| Crystal | Symmetry | Case | Functional | Remark | Result | observed |
|---|---|---|---|---|---|---|
| half-Heusler ZrNiGe | F-43m | - | LDA | - | cell volume per atom 16.0 Å³/atom | - |
| CoBi2O6 | P-31m | +1.6% uniaxial strain along [0001] | SevenNet-l3i5 (machine-learned potential) | - | cell volume per atom 13.5 Å³/atom | - |
| InAlO2 | P6_3/mmc | - | RPA@r2SCAN | - | formation energy -2.43 eV atom⁻¹ | - |
| SrO2 | Cmcm | - | GGA-PBEsol | - | cell volume per atom 17.0 Å³/atom | SrO2 (I4/mmm): volume = 13.76 Å³/atom (diffraction) |
| Ni2CuGa4 | I4/mmm | - | SevenNet-l3i5 (machine-learned potential) | - | cell volume per atom 14.0 Å³/atom | - |
| Ba2H2AtCl | P4mm | - | SCAN+rVV10 | doubtful: the cell and its end members may not have kept one structure | E_mix (ref. BaHAt and BaHCl, both P4/nmm) 32.95 meV/atom | - |
| B2 VFe | - | - | GGA-PBEsol | - | formation energy -0.17 eV atom⁻¹ | - |
| Ti2W3 | R-3m | +3% biaxial strain in the (0001) plane | LDA | without LO-TO splitting | maximum zone-center phonon frequency (no LO-TO splitting) 272 cm-1 | - |